DFT results

sodium calcium hafnium telluride (Na2CaHfTe4) (P2/m), 8 GPa by DFT-r2SCAN => lowest zone-center optical phonon frequency (negative if imaginary) 51.41 1/cm
barium tantalum tin oxide (Ba2TaSnO6) (P4/mmm), ε_[110] = -0.75%, uniaxial by MACE-MPA-0 (machine-learned potential) => mean atomic volume 15.0 Å3/atom
intermetallic Be5Pd (F-43m) by DFT-HSE06 => theoretical energy gap 0.00 eV
A15 Nb3Sn, ε_[111] = +2%, uniaxial by DFT-r2SCAN => mean atomic volume 18.7 Å3/atom; vs measured: unstrained Nb3Sn (Pm-3n): volume = 18.49 Å³/atom (diffraction)